Computed values

NaAgTe [Pnma]
functional: r2SCAN+rVV10
pressure dependence of the mean index of refraction d⟨n⟩/dP: 4.24 10⁻³ per GPa
max. stress optical coefficient (SOC): 56.52 per TPa
maximum acousto-optical figure of merit n⁶p²/(ρv³) for longitudinal sound waves: 8.47 10⁻¹⁵ s³/kg
max. Brillouin FOM (n⁷p²/ρv): 557 10⁻⁹ m² s/kg

Sc5S4 [P-3m1]
functional: a learned potential, which relaxed it where DFT didn't
MLIP-relaxed volume: 18.35 Å^3/atom
formation energy from geometry optimization with a machine learning interatomic potential alone: -1.843 eV/atom
energy relative to competing phases after MLIP-only relaxation: 13 meV atom⁻¹

LiW2N4H3 [Pm]
functional: HSE06
calculated bandgap energy: 1.86 eV

In2SiF6 [C2/m]
functional: G0W0 with spin-orbit coupling
calculated bandgap energy: 5.62 eV

B2 ScAu
functional: r²SCAN
formation energy: -0.86 eV/atom
experiment: formation enthalpy -152 kJ/mol

Sr3Mg2Au2Te2 (strontium magnesium gold telluride) [R-3m]
functional: r2SCAN+rVV10
flat-surface absorptance averaged over the solar spectrum: 53 %

vacancy-ordered double perovskite Rb2HfBr6 [Fm-3m]
functional: r2SCAN+rVV10, averaged at 300 K
avg. m_h*: 1.48 m_0

intermetallic BaPdBi [P6_3/mmc]
functional: r²SCAN
electron-phonon resistivity at 300 K: 46.7 μΩ·cm

Zn4P2Se [I-4m2], gap: HSE06, wavelength: 589, thickness: 500
functional: r2SCAN with independent particles and HSE06's gap
high-frequency dielectric constant ε_∞ in the independent-particle approximation: 9.36

NaSn2As2 (sodium tin arsenide) [R-3m]
functional: r2SCAN+rVV10
plasma energy (minimum over polarisation directions): 1.96 eV
flat-surface absorptance averaged over the solar spectrum: 59 %
plasmonic FOM (−Re ε/Im ε) at 1550 nm: 0.00
optical reflectance for 1550 nm light: 31 %
luminous transmittance in daylight (10 nm film): 30 %
1550 nm reflectivity contrast between light polarizations: 2 points

TlIF4 [I4/mcm]
functional: HSE06, of the electrons alone, at long wavelengths
birefringence Δn: 0.088
refractive index: 1.606

Li2ZnSiO4 [I-42m]
functional: r²SCAN
mass per unit volume: 3.56 g/cc
decomposition energy ΔE_d (compound minus competing phases): 21 meV atom⁻¹
cohesive energy (E_coh): 5.06 eV/atom